DFT results

We ran DFT-HSE06 on ScHfNO$_{2}$ (I2$_{1}$2$_{1}$2$_{1}$, #24) and found that its distance from hafnium to the furthest atom in its first coordination sphere is 2.193 Å.

We ran PET-OMat-S (machine-learned potential) on Pb$_{2}$FeH$_{6}$ (Fm$\bar{3}$m, #225) and found that its V/N is 11 Å³/atom.

When Na$_{4}$TeO$_{5}$ (I4, #79) is calculated with DFT (LDA), the m$_{e}$* is 0.44 m0.

We ran MGGAC on C$_{10}$H$_{10}$O$_{4}$S$_{2}$ (P$\bar{1}$, #2) (at 2 GPa) and found that its m$_{e}$* is 1.45 m0.

We ran DFT-PBEsol on BaLuCuNiO$_{5}$ (P4mm, #99) and found that its DOS within ~0.2 eV of E$_{F}$ is 0.406 states/eV per atom.

When ScV2B6 (P6/mmm) is calculated with DFT-PBEsol, the V/N is 8 Å³/atom.

We ran DFT-PBEsol on Rb$_{3}$NbSe$_{3}$Te (Cc, #9) and found that its V/N is 36 Å³/atom.

We ran PET-OMAD-S (machine-learned potential) on Ag$_{2}$CdGeTe$_{4}$ (I$\bar{4}$2m, #121) (-4.5% uniaxial strain along [100], other dimensions held) and found that its strain energy per atom is 11.71 meV per atom and its σ (uniaxial, tension positive) is -2.706 GPa.

When BaSeBr (Immm, #71) is calculated with DFT-HSE06, the V/N is 37 Å³/atom.

We ran PBEsol+SOC on UGa$_{3}$ (P4/mmm, #123) (remark: not the ground state) and found that its calculated band-gap energy is 0.0 eV. When UGa3 (Cu3Au type, Pm-3m) is measured, the band gap is 0 eV (a metal, no gap).

When WTiO$_{4}$ (Pnna, #52) is calculated with CHGNet 0.3.0 (machine-learned potential), the Voigt–Reuss–Hill shear modulus is 57.72 GPa, the VRH Young's modulus is 156.0 GPa, the highest phonon frequency at q = 0 for the cell used in the calculation is 645.1 1/cm, the Poisson's ratio ν$_{H}$ in the Hill approximation is 0.351, the longitudinal sound speed in the polycrystalline material is 5.716 km s⁻¹ and the shear sound speed (polycrystalline) is 2.739 km s⁻¹.

We ran DFT-PBEsol on EuB$_{6}$ (Pm$\bar{3}$m, #221) and found that its magnetization M is 1.0 μB/atom. Experiment gives EuB6 (Pm-3m) a saturation moment per atom of 1 μB (cubic hexaboride).

When VTe (Cmcm) is calculated with DFT-HSE06, the calculated band-gap energy is 0.4 eV.

When ZnCu$_{4}$In (F$\bar{4}$3m, #216) (on the lattice of MgCu4In) is calculated with r2SCAN-L, the DOS within ~0.2 eV of E$_{F}$ is 0.423 states/eV per atom.

When Sr$_{2}$UCoO$_{6}$ (Fm$\bar{3}$m, #225) is calculated with DFT-PBEsol, the formation energy is -2.6 eV/atom.

When YPtSiGe (C2/m, #12) is calculated with SCAN+rVV10, the DOS within ~0.4 eV of E$_{F}$ is 0.297 states/eV per atom.

When SrMg2NiF8 (P2/m) (spins 120° spiral) is calculated with DFT-r2SCAN, the largest atomic spin magnetic moment is 1.731 μB and the total energy relative to the ferromagnetically initialised calculation is -0.359 meV per Ni atom.

When Co4Pt5Cu (P4/mmm) (+1% biaxial strain in the (001) plane) is calculated with DFT-r2SCAN, the magnetization M is 1.0 μB/atom.

When Mg2Y3Sn (P-3m1) (+2.4% biaxial strain in the (0001) plane, other dimensions held) is calculated with DFT-HSE06, the DOS within ~0.2 eV of E$_{F}$ is 0.469 states/eV per atom.

When K$_{2}$Mg$_{2}$SbBi (P4mm, #99) is calculated with rSCAN, the calculated band-gap energy is 1.3 eV.

When Sc2VPO8 (I-4m2) (at 6 GPa) is calculated with DFT-HSE06, the calculated band-gap energy is 4.6 eV. Measurements on ScV0.5P0.5O4 (alloy, I41/amd) at ambient pressure find a band gap of 3.46 eV (295 K, diffuse reflectance).

When Mn$_{2}$FeCoN$_{4}$ (I$\bar{4}$, #82) is calculated with PBEsol+DMFT, the largest paramagnetic-state d-shell local moment at long times is 0.810 μB, the largest instantaneous d-shell magnetic moment is 2.089 μB and the quasiparticle mass enhancement is 1.786.

When Ti$_{6}$NbAl$_{5}$ (Cmmm, #65) (+0.8% biaxial strain in the (010) plane) is calculated with DFT-HSE06, the DOS within ~0.4 eV of E$_{F}$ is 0.542 states/eV per atom, the strain energy per atom is 1.702 meV per atom and the mean in-plane normal stress in the tension-positive convention is 2.039 GPa.

We ran DFT-r2SCAN on TiV$_{3}$Mn$_{8}$ (P$\bar{4}$m2, #115) and found that its DOS within ~0.4 eV of E$_{F}$ is 1.392 states/eV per atom.